According to DFT-r2SCAN, SnPt₂U₂ [P4₂/mnm] (non-spin-polarized) has a ρ of 15.77 g/cm3, an atomisation energy per atom of 5.70 eV atom⁻¹ and a total density of states (TDOS) at E_F of 1.651 per eV per atom. At the DFT-HSE06 level, CaTaF7 [Imma] shows a calculated minimum direct band gap of 7.04 eV and a ρ of 2.90 g/cm3. At the DFT-r2SCAN level, Ga₆Au₂Pd [I4/mmm] shows a total magnetic moment per atom of 0.0 μB per atom. According to DFT-r2SCAN, CuKF₄ [I4/mcm] has a calculated minimum direct band gap of 2.05 eV. At the DFT-r2SCAN level, Cu₂Pd₆B [P3̄m1] shows a calculated VBM–CBM gap of 0.0 eV. According to DFT-PBE, Co₂ErB₂ [P1̄] has a ρ of 8.79 g/cm3, an E_compound − E_competing phases of 34 meV per atom and a total density of states (TDOS) at E_F of 0.51 per eV per atom. At the DFT-r2SCAN level, CuBiGdO₄ [Cmcm] shows a largest atom-resolved magnetic moment of 6.87 Bohr magnetons, a volume magnetization μ_0M of 0.00 T and an energy advantage of parallel spin alignment over the best alternative arrangement of -48.1 meV per magnetic atom. At the BEEF-vdW level, MnAsO₃H [Cc] shows a largest atom-resolved magnetic moment of 4.05 Bohr magnetons, a volume magnetization μ_0M of 0.00 T and an energy advantage of parallel spin alignment over the best alternative arrangement of -58 meV per magnetic atom. According to rev-vdW-DF2, Ti₂NCl₂ [P3̄m1] has a ρ of 3.96 g/cm3, an E_compound − E_competing phases of -46 meV per atom and a total density of states (TDOS) at E_F of 0.30 per eV per atom. At the DFT-r2SCAN level, Ni₂SiAs [P2₁/m] shows a ΔH_f of -0.3 eV atom⁻¹. At the DFT-HSE06 level, NaB₄F₁₃ [P1] shows a calculated minimum direct band gap of 10.56 eV. According to DFT-r2SCAN, ZnMnCr₃B₅ [Cmcm] has a shear modulus μ of 156 GPa and a modulus of elasticity of 371 GPa. At the r2SCAN+rVV10 level, Be2(BO3)Br [C2] shows a volume per atom of 13 Å3/atom. At the r2SCAN+rVV10 level, SnNaRbSe₂ [Pnma] shows a calculated VBM–CBM gap of 0.4 eV. At the DFT-HSE06 level, Th₂Ca₂Ba₅O₁₁ [I4/mmm] shows a calculated VBM–CBM gap of 2.9 eV. As measured, Fe2NaO3 (P-3m1) has a volume of 10.42 Å³/atom (diffraction). At the DFT-r2SCAN level, Fe₂NaO₃ [P3̄m1] shows a volume per atom of 10 Å3/atom. According to DFT-r2SCAN, FeBi₂LiS₅ [P2/m] has a ΔH_f of -0.6 eV atom⁻¹. According to DFT-r2SCAN, HfEuO₃ [Imma] has a shear modulus μ of 88 GPa and a modulus of elasticity of 225 GPa. At the r2SCAN+rVV10 level, LaNaS₂ [P3̄m1] shows a calculated minimum direct band gap of 3.06 eV. At the optB86b-vdW level, TmHCl₂ [P6₃/mmc] (remark: 4f levels left out) shows an exfoliation energy normalised by in-plane area of 17.5 meV Å⁻², a depth of the highest occupied state below the vacuum level in an isolated layer of 7.39 eV, a calculated monolayer E_g,dir − E_g of 0.12 eV, a calculated band gap increase from bulk to freestanding monolayer of 0.36 eV and a vacuum-level shift from one side of a freestanding layer to the other of 0.00 eV. At the a study of an altermagnet's splitting in HSE06 (with r2SCAN+U+rVV10's k-mesh correction) level, MnBrCl [P2₁2₁2₁] (remark: from a coarse k-mesh) shows a mean altermagnetic spin-splitting energy calculated with the HSE06 hybrid functional of 0.057 eV. According to DFT-PBE, Sr2PtGe [Cmcm] has a volume per atom of 26 Å3/atom. According to DFT-r2SCAN, Mn5Si3-type Y₅Si₃ has a total magnetic moment per atom of 0.0 μB per atom. According to DFT-r2SCAN, PbPt₂Y [P6₃/mmc] has a ρ of 13.53 g/cm3, an E_compound − E_competing phases of 54 meV per atom, an atomisation energy per atom of 5.44 eV atom⁻¹ and a total density of states (TDOS) at E_F of 0.48 per eV per atom. At the DFT-r2SCAN level, Rh2VSn [Fm-3m] shows a shear modulus μ of 43.9 GPa and a modulus of elasticity of 122 GPa. According to DFT-r2SCAN, Al₂Pt₂Rh [I4/mmm] has a ΔH_f of -1.0 eV atom⁻¹. At the DFT-r2SCAN level, Mn4Co4N [I4/mmm] shows a shear modulus μ of 103 GPa and a modulus of elasticity of 257 GPa. In the lab, CrO2 (P42/mnm) shows a density of 4.83 g/cm³ (rutile) and a cohesive energy of 5.16 eV per atom. According to DFT-r2SCAN, rutile CrO₂ [P4₂/mnm] has a ρ of 4.94 g/cm3, an atomisation energy per atom of 5.24 eV atom⁻¹ and a total density of states (TDOS) at E_F of 0.14 per eV per atom. According to r2SCAN+rVV10, BiSrO₂Cl [Cmmm] has a ΔH_f of -2.3 eV atom⁻¹. At the r2SCAN+U level, Ni2MnTeO6 [R3] shows a ρ of 6.09 g/cm3 and an E_compound − E_competing phases of 34 meV per atom. At the DFT-r2SCAN level, Y2PtAu4In [R3m] shows a shear modulus μ of 20 GPa and a modulus of elasticity of 57 GPa. At the DFT-r2SCAN level, half-Heusler PbPtHf shows a ΔH_f of -0.8 eV atom⁻¹.